Computed values

V3Au (Cmmm, orthorhombic); HSE; calculated band gap: 0.00 eV [lab value: V3Au (A15, Pm-3n): band gap = 0 eV (a metal, no gap)]
Ti3TaN (Pm-3m, cubic); HISS+SOC; calculated band gap: 0.00 eV
SrCa2As2 (P-3m1, trigonal), with the lattice vectors of SrCa2P2; DD-r2SCANH; calculated band gap: 2.52 eV
Cs3Li3Bi2 (R-3m, rhombohedral); DD-r2SCANH; calculated band gap: 1.70 eV
WB4 (P63/mmc, hexagonal); sX-LDA; calculated band gap: 0.00 eV
ReMo3S4Se2Te2 (P3m1); HSE06+D3(BJ); calculated band gap: 0.00 eV
BiN2F5 (Immm), +1.2% shear strain between [010] and [100]; GW (G0W0 from HSE06); calculated band gap: 6.96 eV
Cu2GeS3 (Imm2, orthorhombic), -2.25% axial strain in the [010] direction; vdW-DF-cx; calculated band gap: 0.00 eV [lab value: unstrained Cu2GeS3 (Cc): band gap = 1.59 eV (exciton photoluminescence)]